When Al4 As1 In1 Sb4 (Imm2, orthorhombic) is calculated with PBEsol, the volume is 29.0 Å³/atom.
We ran PBEsol on Ga1 O8 V3 (Cm, monoclinic) (ferromagnetic order) and found that its volume is 11.2 Å³/atom.
When TaTiW2Mo2 (I4/mmm) is calculated with PET-OMat-S (machine-learned potential), the volume is 16.2 Å³/atom.
We ran PBEsol on Si2 Ta1 Ti1 (R-3m, rhombohedral) and found that its volume is 16.3 Å³/atom.
In experiments on unstrained Ag2 Hg1 Se4 Sn1 (Pmn21), the volume is 27.13 Å³/atom (diffraction). We ran PET-OMAD-S+D3(BJ) (machine-learned potential) on Ag2 Hg1 Se4 Sn1 (Pmn21, orthorhombic) (+3% uniaxial deformation along [010]) and found that its volume is 26.4 Å³/atom.
We ran LDA on MgLa2Cu3Al4 (P-4m2) and found that its volume is 18.9 Å³/atom.
When Ba2ZnCd (Imm2) is calculated with r²SCAN, the volume is 34.3 Å³/atom.
When As1 Cd1 Gd1 O1 (P4/nmm, tetragonal) (ε_biax = -0.8% in the (001) plane) is calculated with PBEsol, the volume is 18.5 Å³/atom.
When Co1 Fe3 Ni7 Pt1 (Pmmm, orthorhombic) is calculated with SevenNet-0 (machine-learned potential), the volume is 11.4 Å³/atom.
When Ga3 Ru8 Si1 V4 (Pmmm, orthorhombic) (-3% uniaxial deformation along [010]) is calculated with PBEsol, the volume is 13.0 Å³/atom.
When Mn4 Nb1 Ti3 (Pmmm, orthorhombic) is calculated with r²SCAN, the volume is 13.3 Å³/atom.
As measured, As (R-3m) has a volume of 21.30 Å³/atom (4 K, diffraction). We ran rVV10 on gray As (R-3m, rhombohedral) and found that its volume is 23.8 Å³/atom.
In the lab, MoB2 (P6/mmm) shows a volume of 8.27 Å³/atom (diffraction). We ran SevenNet-0 (machine-learned potential) on α-MoB2 and found that its volume is 8.9 Å³/atom.
We ran PBEsol on Sc4SeS3 (Cmmm) and found that its volume is 17.7 Å³/atom.
When Cd1 Pb3 Se2 Te2 (R-3m, rhombohedral) is calculated with SevenNet-0 (machine-learned potential), the volume is 30.6 Å³/atom.
We ran CHGNet 0.3.0 (machine-learned potential) on Au1 Co1 Na2 O4 (Pm, monoclinic) (ε_biax = +2% in the (100) plane) and found that its volume is 15.2 Å³/atom.
We ran PBEsol+D3(BJ) on Ga3PNSb (P3m1) and found that its volume is 19.3 Å³/atom.
When Bi1 Pd8 Sn2 (C2/m, monoclinic) is calculated with r²SCAN, the volume is 17.0 Å³/atom.
We ran r2SCAN+rVV10 on Ga1 Mo6 Ni1 (Pm-3, cubic) and found that its volume is 14.7 Å³/atom.
We ran MACE-MPA-0 (machine-learned potential) on Co1 Ni1 P2 Sr1 (C2, monoclinic) and found that its volume is 17.0 Å³/atom.
When HfCdMg2 (P4/mmm) is calculated with PET-MAD-S 1.6 (machine-learned potential), the volume is 20.8 Å³/atom.
When Al4 Co2 Pt1 (R-3m, rhombohedral) (R-3m-ordered, unlike-pair fraction 50%) is calculated with PBEsol, the volume is 13.6 Å³/atom.
We ran LDA on Fe6 In1 Sb1 (P4/mmm, tetragonal) (ε_biax = +1.2% in the (001) plane) and found that its volume is 12.7 Å³/atom.
As measured, unstrained CsPbBr3 (Pnma) has a volume of 39.83 Å³/atom (diffraction). When orthorhombic CsPbBr3 (Pnma) (+1% uniaxial strain along [001]) is calculated with r²SCAN, the volume is 38.6 Å³/atom.
When Al1 Ga1 Zn8 (C2/m, monoclinic) is calculated with PBEsol, the volume is 14.7 Å³/atom.
When Hg2 Mg2 S5 Sn1 (R3m, rhombohedral) is calculated with r²SCAN, the volume is 20.4 Å³/atom.
We ran PBEsol on Fe4 Si1 Ti3 (Im-3m, cubic) (at 5 GPa) and found that its volume is 11.5 Å³/atom.
When Ag2PbVO4 (P-6m2) is calculated with PET-OMat-S (machine-learned potential), the volume is 16.6 Å³/atom.
We ran optPBE-vdW on B1 In1 Na2 S4 (I-4, tetragonal) and found that its volume is 22.0 Å³/atom.
When Mg3Cu4Sn (I4/mmm) is calculated with SOGGA, the volume is 15.2 Å³/atom.
When CuC4N6 (P42/mnm) is calculated with PET-OMat-S+D3(BJ) (machine-learned potential), the volume is 15.6 Å³/atom.
We ran rigid-ion Morse (force field) on Ba2SrTi3O9 (Pm) (remark: doubtful) and found that its volume is 12.6 Å³/atom.